First-principles data

According to PET-OMat-S (machine-learned potential), tetragonal NiPdSi (P4/nmm) has a volume per atom of 12.8 Å^3/atom. According to r2SCAN, cubic W2GeSi (Fm-3m) has a volume per atom of 14.6 Å^3/atom. According to HISS, trigonal Sn2CuNi (P-3m1) has a volume per atom of 17.6 Å^3/atom. According to EAM (force field), orthorhombic AlCo3W2 (Cmmm) ((001) plane strained biaxially by -1.2%) (remark: doubtful: it relaxed to a cell whose proportions differ from the given one's by over 8%) has a volume per atom of 13.6 Å^3/atom. According to GFN1-xTB (tight binding), trigonal InGa2As3 (P3m1) has a volume per atom of 24.5 Å^3/atom. At the PBEsol level, orthorhombic GaAl4P3Se3 (Pmm2) shows a volume per atom of 22.2 Å^3/atom. According to HSE06, monoclinic K4RbF5 (C2/m) has a volume per atom of 20.1 Å^3/atom. According to PBEsol, rhombohedral PbAg5 (R32) has a volume per atom of 18.3 Å^3/atom. According to rVV10, monoclinic PtCl3I (C2/m) ((001) plane strained biaxially by +1.2%) has a volume per atom of 25.7 Å^3/atom. At the GFN1-xTB (tight binding) level, trigonal AlGaIn2P4 (P3m1) shows a volume per atom of 24.0 Å^3/atom. According to PET-OMAD-S (machine-learned potential), MgYAg2 (P4/mmm) has a volume per atom of 20.5 Å^3/atom. At the PBEsol level, Ga3BP3Sb (Amm2) shows a volume per atom of 19.5 Å^3/atom. According to AM05+SOC, BaMg2H6 (P4/mmm) has a volume per atom of 13.7 Å^3/atom. At the r2SCAN+SOC level, Ru2N (Pnnm) shows a volume per atom of 11.5 Å^3/atom. At the r2SCAN level, Ti2CoAl (F-43m) (remark: doubtful) shows a volume per atom of 14.4 Å^3/atom. At the r2SCAN level, monoclinic ZnPb3STe2Se (Pm) (ε_[001] = +1.2%, uniaxial) shows a volume per atom of 31.5 Å^3/atom. According to r2SCAN+SOC, orthorhombic OsNb11 (Immm) (at 12 GPa) has a volume per atom of 16.6 Å^3/atom. According to MACE-MPA-0 (machine-learned potential), hexagonal ZnSc3C (P6_3/m) (remark: doubtful) has a volume per atom of 18.3 Å^3/atom. According to LDA, cubic LiAsF6 (Fm-3m) has a volume per atom of 12.5 Å^3/atom. According to MACE-MPA-0+D3(BJ) (machine-learned potential), rhombohedral Ca2SrTeO6 (R-3) has a volume per atom of 14.4 Å^3/atom. At the PET-OMAD-S+D3(BJ) (machine-learned potential) level, hexagonal perovskite Ta4Ba5O15 ((0001) plane strained biaxially by +3%) shows a volume per atom of 14.4 Å^3/atom. In experiments on unstrained Ta4Ba5O15 (P-3m1), the volume is 14.23 Å³/atom (diffraction). At the HSE06 level, orthorhombic Ni4YSi (Cmmm) shows a volume per atom of 13.3 Å^3/atom. According to Stillinger-Weber (force field), monoclinic HgCd2SeTe2 (Cm) has a volume per atom of 31.7 Å^3/atom. At the HSE06 level, MoV2C2 (R-3m) shows a volume per atom of 10.5 Å^3/atom. According to HSE06, wurtzite MgTe (P6_3mc) (at 2 GPa) has a volume per atom of 32.1 Å^3/atom. Measurements on MgTe (P63mc) at ambient pressure find a volume of 32.42 Å³/atom (diffraction). According to PBEsol, rhombohedral CuScS2 (R-3m) has a volume per atom of 21.1 Å^3/atom. In experiments on CuScS2 (P3m1), the volume is 18.40 Å³/atom (diffraction). According to PET-OMat-S (machine-learned potential), monoclinic HfWSi2 (P2_1/m) has a volume per atom of 15.6 Å^3/atom. According to PBEsol, trigonal Al6As5N (P31m) has a volume per atom of 20.1 Å^3/atom. At the LDA level, cubic LiPF6 (Fm-3m) shows a volume per atom of 11.3 Å^3/atom. At the r2SCAN-L level, tetragonal InAgHf2 (P4/mmm) shows a volume per atom of 20.4 Å^3/atom. According to LDA, trigonal Sn2CuCo (P-3m1) has a volume per atom of 16.7 Å^3/atom. At the r2SCAN level, orthorhombic Ga2Ca2O5 (Ima2) shows a volume per atom of 12.1 Å^3/atom.